- rock salt AlN: N12 volume 8.0 Å³/atom [experimental value: AlN (P63mc): volume 10.43 Å³/atom (diffraction)]
- Zr3Ti2Cu [P4/mmm]: DFT-PBEsol density of states within about 0.4 eV of the Fermi level 1.169 states/eV per atom, highest zone-centre vibration of the computed cell 233.1 cm⁻¹
- tetragonal V₈W₃Mn [P4̄m2, No. 115]: DFT-PBEsol bulk modulus 223 GPa
- monoclinic Au₂BaSiSe₂Te₂ [C2, No. 5]: HSE12s calculated smallest direct gap 1.521 eV, hole mass (harmonic mean over directions) 0.482 m_e, shear modulus (Hill average) 8.79 GPa, Young's modulus (Hill average) 23.39 GPa, Poisson's ratio (Hill average) 0.330, longitudinal speed of sound in a polycrystal 2.311 km/s